silver(II) sulphate [P-1]; r2SCAN+D4; formation energy: -0.93 eV per atom
BiZrF7 [Cmcm]; r2SCAN; density: 4.26 g/cm³; energy above competing phases: 70 meV/atom; cohesive energy: 4.91 eV/atom
tetragonal lanthanum oxide fluoride; r2SCAN; computed band gap: 4.74 eV
K3As7 [R-3]; HSE06; computed least direct gap: 1.91 eV
nickel(III) oxide hydroxide [Cm], element: Ni; PBEsol+U+V; mean U by linear response: 9.51 eV; mean V to the ligands by linear response: 1.14 eV; d share of the valence-band top by PBEsol+U+V: 13 %
BaB8C [P4/mmm]; PBE; volume: 10.9 Å³ per atom
ferrous phosphite [P21]; r2SCAN+U; formation energy: -1.70 eV per atom
CsFe3O6 [P312]; r2SCAN+U (remark: the magnetic order is undecided); magnetic moment: 0.30 μB per atom
lithium borofluoride [P3121]; PBE; computed band gap: 8.20 eV
orthorhombic yttrium monoaluminate; r2SCAN with spin-orbit coupling; split-off energy of the valence edge in r2SCAN: 0.065 eV; spin splitting at the valence edge in r2SCAN: 0.000 meV; Rashba coefficient of the valence edge in r2SCAN: 0.00 eV Å; spin splitting at the conduction edge in r2SCAN: 0.000 meV; Rashba coefficient of the conduction edge in r2SCAN: 0.00 eV Å
LaPaOF5 [Amm2]; r2SCAN; density: 7.60 g/cm³; energy above competing phases: 50 meV/atom; cohesive energy: 6.41 eV/atom
Cd2Mn5Fe2S10 [P-1]; r2SCAN+rVV10; density: 4.56 g/cm³; energy above competing phases: 115 meV/atom; cohesive energy: 3.97 eV/atom
RbLiZn3S4 [R3m]; HSEsol; formation energy: -1.09 eV per atom
ferrous niobate [P42/mnm]; r2SCAN+U; largest atomic moment: 3.49 μB; magnetisation: 0.00 T; lead of parallel spins over the best other order: -3 meV per magnetic atom; vs expt.: FeNb2O6 (Pbcn): ordered moment 3.87 μB (for Fe, 4.2 K)
NbCo2IrH [P42/mmc]; r2SCAN; density: 12.47 g/cm³; cohesive energy: 5.22 eV/atom; states at Fermi level: 0.25 per eV per atom
PrBi6Te [Pm]; r2SCAN; volume: 34.5 Å³ per atom
Zn2GaCr3Se8 [R-3m]; r2SCAN; magnetic moment: 0.00 μB per atom
Pd2TlBi [P4/nmm]; PBE; volume: 24.4 Å³ per atom
TaVOs2 [Fm-3m]; PBE; magnetic moment: 0.00 μB per atom
double perovskite Cs2CuInBr6; r2SCAN+rVV10; formation energy: -1.33 eV per atom
Rb2TcOF4 [P4/mmm]; r2SCAN; density: 3.97 g/cm³; energy above competing phases: -13 meV/atom; cohesive energy: 4.42 eV/atom
TlAu2I3 [C2/m]; r2SCAN+rVV10; magnetic moment: 0.00 μB per atom
LiAlSe2 [Cmmm]; r2SCAN; density: 3.25 g/cm³; energy above competing phases: 34 meV/atom; cohesive energy: 3.79 eV/atom
LiBe2BS4 [Pc]; PBE; formation energy: -0.89 eV per atom
Ba2Rh3CuP4 [C222]; r2SCAN; magnetic moment: 0.00 μB per atom
Tm2S3 [P6322]; r2SCAN; formation energy: -2.28 eV per atom
Na2V3O6 [Cm]; r2SCAN; density: 3.96 g/cm³; energy above competing phases: 32 meV/atom; cohesive energy: 5.49 eV/atom
RbCuHfS3 [Cmcm]; r2SCAN; computed band gap: 0.98 eV; vs expt.: band gap 1.7 eV (powder, diffuse reflectance)
cobaltous sulfide [F-43m]; r2SCAN; largest atomic moment: 2.15 μB; magnetisation: 0.00 T; lead of parallel spins over the best other order: -206.7 meV per magnetic atom
KIn2NbS4 [I-42m]; G₀W₀@r2SCAN; computed excess of the least direct gap over the band gap by G0W0, before the exciton: 0.18 eV
Ta3S4 [P-3m1]; r2SCAN+rVV10; density: 9.41 g/cm³; cohesive energy: 6.46 eV/atom; states at Fermi level: 0.26 per eV per atom
SCl8 [Cm]; rev-vdW-DF2; magnetic moment: 0.00 μB per atom